Within HISS, Mo substituting for Rh in Rh (Fm-3m) (1 in 27) is found to have a N(E) within ~0.4 eV of E_F of 0.758 states/eV per atom.
A neutral nickel vacancy defect in TiNiZnIn (F4̄3m, No. 216) (32-atom cell) was studied in GAM, where its N(E) within ~0.4 eV of E_F equals 0.635 states/eV per atom.
Within DFT (r2SCAN), a (010)-oriented surface of YSc₂PtGa₃Ge₂ (Amm2, No. 38) (5.9 Å film) is found to have an average distance from each atom to its closest neighbor of 2.654 Å, a slab thickness between the outermost nuclei of 4.630 Å and a minimum atomic pair distance r_min of 2.592 Å.
Within HISS, BaSrCu (P1) (remark: doubtful) is found to have a calculated highest occupied to lowest unoccupied eigenvalue gap of 0.057 eV.
Within hybrid DFT (HSE06), Zr substituting for Cu in chalcopyrite CuBSe2 (I-42d) (1 in 8) (remark: doubtful: the moment doesn't fit the electron count, so bands are partly filled on this k-mesh) is found to have a calculated widest DOS gap near the Fermi level E_F of 1.239 eV, a calculated highest occupied to lowest unoccupied eigenvalue gap of 0.000 eV, a net μ_spin per cell of 1.25 Bohr magnetons and a highest spin magnetic moment among all atomic sites of 0.742 Bohr magnetons.
Within DFT-PBEsol, a (110)-oriented slab of TiCo₂Si (about 8 Å thick, with Ni for the outermost Co) is found to have an average distance from each atom to its closest neighbor of 2.409 Å, a distance between the outermost atomic planes of 6.234 Å and a distance from a substituent to the closest unsubstituted atom of the slab of 2.373 Å.
The (010) surface of In2Au2Sn (P21/m) (9.4 Å film) was studied in DFT (LDA) (remark: doubtful: it includes the strain energy of another functional's geometry), where its surface energy γ equals 0.88 J/m^2.
Ruthenium-site cobalt in Nb₆RuAu (Pm3̄, No. 200) (1 in 4) was studied in DFT (r2SCAN), where its a-axis length equals 5.169 Å, its average distance from the impurity site to the 12 nearest atoms equals 2.857 Å and its ΔV_atom/V_atom equals -0.540 %.
Cs2LiSb (Cmcm) was studied in DFT-PBEsol (remark: without LO-TO splitting), where its maximum zone-center phonon frequency (no LO-TO splitting) equals 431 cm⁻¹.
Within hybrid DFT (HSE06), tellurium-site selenium (site 3 of 5) in MgHg₃ZnTe₅ (Cm, No. 8) (1 in 15) is found to have a calculated widest DOS gap near the Fermi level E_F of 0.540 eV and a calculated highest occupied to lowest unoccupied eigenvalue gap of 0.540 eV.
Within hybrid DFT (HSE06), InAlTe₃ (P2₁/c, No. 14) is found to have a calculated band gap of 1.43 eV.
Within DFT (r2SCAN), a neutral native yttrium interstitial in Y₂ScGaN₄ (C2/m, No. 12) (32-atom cell, from the pure elements) (remark: doubtful) is found to have a defect formation enthalpy ΔH_f of 3.73 eV.
Within mTASK, chlorine-site selenium in Cs₂NaFeCl₆ (I4/mmm, No. 139) (1 in 18) is found to have a net μ_spin per cell of 14 Bohr magnetons and a highest spin magnetic moment among all atomic sites of 4.203 Bohr magnetons.
Germanium-site indium (site 1 of 2) in Al₂Ge₂O₇ (P2₁/m, No. 11) (1 in 8) was studied in DFT (r2SCAN), where its substitutional energy equals 2.53 eV.
Within HISS, In₂Ga₃P₄As (Imm2, No. 44) is found to have a calculated band gap of 2.16 eV.
A neutral O vacancy in SrRh2O6 (P-31m) (27-atom cell, from the pure elements) was studied in DFT (r2SCAN), where its defect formation enthalpy ΔH_f equals 1.94 eV.
Within DFT (r2SCAN), a neutral chlorine vacancy defect in Cs₂UO₂Cl₄ (C2/m, No. 12) (36-atom cell) is found to have a net μ_spin per cell of 1 Bohr magnetons and a highest spin magnetic moment among all atomic sites of 0.634 Bohr magnetons.
ReO3-type WO₃ was studied in DFT-PBEsol, where its atomic volume equals 13.8 Å^3/atom. Experimentally, WO3 (P21/c) has a volume of 13.22 Å³/atom (diffraction).
Within DFT (r2SCAN), Hg₂Zn₃Se₅ (Cm, No. 8) is found to have a calculated widest DOS gap near the Fermi level E_F of 0.209 eV and a calculated highest occupied to lowest unoccupied eigenvalue gap of 0.209 eV.
Ca3PClI2 (P4/mmm) was studied in DFT-PBEsol, where its formation energy per atom equals -1.69 eV atom⁻¹.
Within r2SCAN+SOC, a (010)-oriented surface of TaNbMo₂ (Cmm2, No. 35) (9.2 Å film) (remark: doubtful: it includes the strain energy of another functional's geometry) is found to have a surface energy γ of 2.67 J/m^2.
Within SevenNet-l3i5+D3(BJ) (machine-learned potential), Mg₃MoN₄ (C2/m, No. 12) is found to have an atomic volume of 12.0 Å^3/atom.
Within WC, selenium-site tellurium (next to 1 Nb and 2 Se) in a sheet of NbSe₅ (1 in 30) is found to have a N(E) within ~0.4 eV of E_F of 0.300 states/eV per atom.
Within DFT-PBEsol, a (112̄0)-oriented surface of YCo₂Zn (R3m, No. 160) (8.0 Å film) is found to have a work function Φ of 4.02 eV.